DFT results

When Heusler AlPd2Zr (+2% biaxial strain in the (001) plane) is calculated with EAM (force field), the volume is 17.9 Å³ per atom. When orthorhombic Ti3Si (Pmmn) is calculated with r2SCAN+D3(BJ)+SOC, the volume is 15.1 Å³ per atom. We ran SevenNet-0+D3(BJ) (machine-learned potential) on orthorhombic Sc2KF7 (Cmmm) and found that its volume is 14.3 Å³ per atom. When hexagonal TiZr2HfN4 (P-6m2) is calculated with vdW-DF3-opt2, the volume is 11.2 Å³ per atom. When Al2Ga2P3As (P3m1) is calculated with LDA, the volume is 20.5 Å³ per atom. We ran BEEF-vdW on trigonal Sn2AgPd2 (P-3m1) and found that its volume is 21.0 Å³ per atom. We ran PET-OMat-S (machine-learned potential) on PbSn3Se3S (Amm2) and found that its volume is 27.8 Å³ per atom. When orthorhombic CuC2N3 (copper(I) dicyanamide) (Cmcm) (+1% biaxial strain in the (010) plane) is calculated with rVV10 (remark: doubtful: it relaxed to a cell whose proportions differ from the given one's by over 8%), the volume is 13.5 Å³ per atom. We ran r²SCAN on orthorhombic GaNaFr2Cl3F3 (Fmm2) and found that its volume is 24.7 Å³ per atom. We ran GGA-PBEsol on orthorhombic AuCu (Pmma) and found that its volume is 14.2 Å³ per atom. As measured, AuCu (P4/mmm) has a volume of 14.39 Å³/atom (diffraction). We ran r²SCAN on tetragonal ZnSr2O2ClBr (I4mm) and found that its volume is 19.2 Å³ per atom. We ran r²SCAN on cubic Cr4NbHf (F-43m) (+1.5% biaxial strain in the (110) plane) and found that its volume is 14.4 Å³ per atom.